crystal; space group; system; functional; remark; result; expt.
iron monoarsenide; P6_3/mmc, hexagonal; -; DFT (PBEsol); not the ground state; "mass density 8.043 g/cm^3; average nearest-neighbor distance 2.399 Å; a 3.587 Å; length of lattice vector c 4.846 Å; average distance from the Fe site to its 8 nearest neighbors 2.405 Å"; FeAs (Pnma): density 7.83 g/cm³
ε-indium(II) selenide; -; -; GW (G₀W₀@HSE06); -; calculated bandgap energy 1.57 eV; band gap 1.31 eV (4 K, near-band-edge photoluminescence peak)
Mo4Te5S3; Cm; -; DFT (r2SCAN); -; calculated bandgap energy 0.74 eV; -
WNi3; P6_3/mmc, hexagonal; -; DFT (r2SCAN); -; near-Fermi-level density of states (DOS, window half-width ≈ 0.2 eV) 0.911 states/eV per atom; -
La4BiSbSe2; P2/m, monoclinic; -; DFT-LDA; -; near-Fermi-level density of states (DOS, window half-width ≈ 0.2 eV) 0.413 states/eV per atom; -
Ti8Al4CN3; P-3m1, trigonal; -; DFT (PBEsol); -; cell volume per atom 13.0 Å³/atom; -
Lu5BiSe4; Immm, orthorhombic; -; DFT (PBEsol); -; bulk modulus 83 GPa; -
Ba5Ni2VO10; I4/mmm, tetragonal; -; PBE+U; -; calculated band gap on the k-point mesh, which may exceed the true gap (0 if below 0.1 eV) 0.00 eV; -
In3As2Sb; P-3m1; -; PET-OMat-S (machine-learned potential); -; heat of formation -0.02 eV per atom; -
PbTaNO2; P4/mmm; on the lattice of BaTaNO2; SevenNet-l3i5 (machine-learned potential); -; "elastic stiffness c44 86.44 GPa; Poisson's ratio νH in the Hill approximation 0.269; longitudinal wave speed cL in a polycrystal 5.353 km s⁻¹; S-wave velocity of the polycrystalline material 3.009 km s⁻¹; Debye temperature from elastic constants 411.8 K"; -
FeCo9Pd2; P3m1, trigonal; in the FeCo9Ni2 lattice; EAM (force field); -; "shear modulus (VRH average) 68.40 GPa; Hill-averaged Young's modulus 187.3 GPa; elastic stiffness c11 338.3 GPa; elastic stiffness c12 222.3 GPa; elastic stiffness c13 156.4 GPa; elastic stiffness c33 395.8 GPa"; -
Ni5MgAs; P4/mmm, tetragonal; -; PBEsol+DMFT; -; "largest screened d-shell local moment in the paramagnetic phase 0.175 Bohr magnetons; maximum instantaneous local moment of a d shell 0.967 Bohr magnetons; m*/m_band 1.581"; -
Au2CuBi; P4/mmm; -; PET-MAD-S 1.6 (machine-learned potential); -; heat of formation 0.08 eV per atom; -
NaLi2IrH6; P-3m1, trigonal; -; SG4; -; "shear modulus (VRH average) 14.69 GPa; Hill-averaged Young's modulus 36.87 GPa; elastic stiffness c11 61.36 GPa; elastic stiffness c12 10.85 GPa; elastic stiffness c13 0.82 GPa"; -
Fe3Sn; P6_3/mmc, hexagonal; under biaxial strain of -0.5% in the (10-10) plane; TM; -; magnetization M 1.70 Bohr magnetons per atom; unstrained Fe3Sn (P63/mmc): saturation moment per atom 1.7 μB (single crystal, 2 K, SQUID magnetometry)
Cu4AgSn; C2/m; -; PET-MAD-S 1.6 (machine-learned potential); doubtful: it relaxed to a cell whose proportions differ from the given one's by over 8%; wavenumber of the lowest-lying optical phonon at the Brillouin zone centre (negative if imaginary) 62.98 cm-1; -